crystal  space group  case  theory  magnetic moment [Bohr magnetons per atom]  measured
MnSnO3 (manganese tin oxide)  R-3  constrained to the MnGeO3 lattice  PBE  0.00  -
Ni4FeRu3  R-3m  at 2.5 GPa  LAK  1.05  -
CoI2  R-3m  at 3 GPa  LDA  0.33  -
Cs2Rb2Fe3O5  P-1  -  r2SCAN  0.00  -
intermetallic CoPtPdNi  P4mm  -  SCAN  0.94  -
LiNiHfO4  Cmcm  -  r2SCAN  0.15  -
L10 NiPd  -  -  PBE  0.52  -
intermetallic FeIr  R-3m  -  PBE  0.00  -
LiMnSnO4  Pmc21  spins ferromagnetic  PW91  0.57  -
Cu6Ti2CrF18 (copper titanium chromium fluoride)  P-3m1  -  PBE+U  0.15  -
Cu2Sb-type MnAlGe  P4/nmm  -  SCAN  0.71  net moment 0.567 μB/atom (extrapolated to 0 K, by magnetisation measurements, on a single crystal)
Ag6Cr2MnF18 (silver chromium manganese fluoride)  P-3m1  -  PBE+U  0.26  -
MnP-type FeAs  -  -1.5% isotropic strain within the (100) plane  LAK  0.00  -
intermetallic Ru3Co  Cmmm  -  PBE  0.79  -
PrN (praseodymium nitride)  Fm-3m  (001) biaxial strain, ε_∥ = +1%, ε_⊥ = 0  PBEsol  0.93  -
Na2FeO4 (sodium iron oxide)  Cmcm  ferromagnetic order  LDA+U  0.29  -
VSSe  P-3m1  -  PBE+D3(BJ)  0.28  -
MnPd2Sb (manganese palladium antimonide)  Fm-3m  constrained to the MnCo2Sb lattice  PBE+D2  0.96  unstrained MnPd2Sb (L21): saturation moment per atom 1.1 μB (spontaneous magnetisation at 4.2 or 5 K)
Fe3Co3Pb2C2  P-4m2  -  r2SCAN  0.83  -
Sr2TiRuO6  P4/mmm  -  r2SCAN  0.20  -
Li2Fe3TeO8  P63mc  -  PBE  0.94  -
LiFeHf2O6 (lithium iron hafnium oxide)  Pmm2  under 8 GPa  PBEsol  0.50  -
La3CoTiO8 (lanthanum cobalt titanium oxide)  Cmcm  -  PBE+U  0.31  -
MgCuO2  R-3m  -  PBE  0.25  -